First-principles data

r2SCAN+rVV10 run on CsLaTiS4 [P21/m] finished: hole mass along the b-axis = 0.65 m0, m*h,a = 2.8 m0, effective mass of holes along c* = 12 m0
r2SCAN+U run on K3Mn(AsO4)2 [C2/m] finished: hole mass along the b-axis = 4.8 m0, hole mass mh at 19 degrees from [101] = 34 m0
r2SCAN+U+rVV10 run on Tl2VCl5F [I4mm] finished: in-plane (ab) hole effective mass = 2.8 m0, mh* along c = 0.78 m0
r²SCAN run on In3PO4 [P63] finished: in-plane (ab) hole effective mass = 5.8 m0, mh* along c = 0.20 m0
r2SCAN+U run on MnVF5 [Immm] finished: mh* along c = 7.0 m0
r2SCAN+rVV10 run on K3FeAs2 [Ibam] finished: mh* along c = 0.53 m0, hole mass along the b-axis = 8.5 m0, m*h,a = 8.5 m0
r2SCAN+rVV10 run on Nd2USe5 [Pnma] finished: hole mass along the b-axis = 0.71 m0, mh* along c = 4.6 m0
r2SCAN+rVV10 run on NaAgSnCl4 [Imma] finished: mh* along c = 1.3 m0, hole mass along the b-axis = 4.0 m0, m*h,a = 4.5 m0
r2SCAN+rVV10 run on C11H11BrS3Si [P-1] finished: hole mass mh at 19 degrees from [11−1] = 7.6 m0, hole mass mh at 8 degrees from [101] = 9.9 m0, hole mass mh at 17 degrees from [1−1−1] = 30 m0
r2SCAN+rVV10 run on CuAlI2Cl2 [C2] finished: m*h,a = 1.0 m0, effective mass of holes along c* = 24 m0
r2SCAN+rVV10 run on C28H18N6O10Zn2 [P-1] finished: hole effective mass mh* at 19° from [010] = 4.4 m0, hole mass mh at 27 degrees from [110] = 6.8 m0
r2SCAN+U+rVV10 run on (NH4)2Ni(H2P2O7)2·2H2O [P-1] finished: hole effective mass mh* at 7° from [010] = 10 m0, hole effective mass mh* at 16° from the (001) normal = 32 m0
r²SCAN run on Pb3Mg3(TeO6)(PO4)2 [P321] finished: in-plane (ab) hole effective mass = 2.5 m0, mh* along c = 4.0 m0
r²SCAN run on Na3LiMo2O8·6H2O [R3c] finished: in-plane (ab) hole effective mass = 35 m0, mh* along c = 46 m0
r2SCAN+U run on Ba3La2Cr2Ti3O15 [Cmmm] finished: m*h,a = 3.4 m0, mh* along c = 7.7 m0
r²SCAN run on LiCaNb2O6F [I-4m2] finished: in-plane (ab) hole effective mass = 0.95 m0
r²SCAN run on Cs2OsH7 [C2/c] finished: hole mass mh at 6 degrees from [10−1] = 23 m0, hole mass along the b-axis = 39 m0, hole mass mh at 12 degrees from [101] = 47 m0
r2SCAN+rVV10 run on magnesium antimonide [Fdd2] finished: hole mass along the b-axis = 0.53 m0, m*h,a = 0.56 m0, mh* along c = 2.2 m0; vs experiment: Mg3Sb2 (P-3m1): hole mass = 0.9 m_e (single crystal, in the basal plane, 20 K, ARPES band curvature along Gamma-K), hole mass = 0.16 m_e (single crystal, along c, 20 K, ARPES band curvature along Gamma-A)
r²SCAN run on Li2CuF5 [C2/c] finished: hole mass along the b-axis = 13 m0, effective hole mass along a direction tilted 19° from the normal to the b–c plane = 22 m0
r²SCAN run on BaSiTeO6 [P-31c] finished: in-plane (ab) hole effective mass = 5.5 m0, mh* along c = 6.2 m0
r²SCAN run on YAl3N4 [Cm] finished: mh* along c = 1.5 m0, hole mass along the b-axis = 3.0 m0
r2SCAN+rVV10 run on GaIrCl6 [C2] finished: hole eff. mass (11° from a) = 1.9 m0, hole effective mass mh* at 11° from the (001) normal = 2.8 m0, hole mass along the b-axis = 2.9 m0
r2SCAN+rVV10 run on Ba2ZnBiAs [P21/m] finished: hole mass along the b-axis = 0.069 m0, hole effective mass mh* at 7° from [001] = 0.52 m0, effective hole mass along a direction tilted 7° from the normal to the b–c plane = 1.4 m0
r2SCAN+rVV10 run on Rb2ThI5Br [I4mm] finished: in-plane (ab) hole effective mass = 1.4 m0, mh* along c = 0.83 m0
r2SCAN+U+rVV10 run on InCrI6 [C2] finished: hole effective mass along [101] = 0.73 m0, hole mass along the b-axis = 2.4 m0, hole mass mh at 2 degrees from [10−1] = 3.6 m0
r2SCAN+rVV10 run on In2H2Te2SO11 [C2/c] finished: hole mass along the b-axis = 2.6 m0, hole mass mh at 9 degrees from [10−1] = 9.8 m0, hole mass mh at 6 degrees from [101] = 17 m0
r2SCAN+rVV10 run on LaMgInTe3 [Cmcm] finished: m*h,a = 0.33 m0, mh* along c = 1.0 m0, hole mass along the b-axis = 1.1 m0
r2SCAN+rVV10 run on Cs4Cu2BiAs [Amm2] finished: hole mass along the b-axis = 1.4 m0, m*h,a = 2.3 m0, mh* along c = 3.7 m0
r2SCAN+rVV10 run on CdAu2I4 [I-4] finished: in-plane (ab) hole effective mass = 1.1 m0, mh* along c = 0.93 m0
r²SCAN run on KCr3S5 [C2/m] finished: hole effective mass mh* at 19° from [001] = 4.0 m0, hole mass along the b-axis = 4.4 m0, effective hole mass along a direction tilted 19° from the normal to the b–c plane = 13 m0
r2SCAN+rVV10 run on Sr3TeSe2 [Immm] finished: m*h,a = 0.31 m0, mh* along c = 0.88 m0, hole mass along the b-axis = 1.4 m0
r²SCAN run on Li4SeS [I41/amd] finished: in-plane (ab) hole effective mass = 1.2 m0, mh* along c = 1.1 m0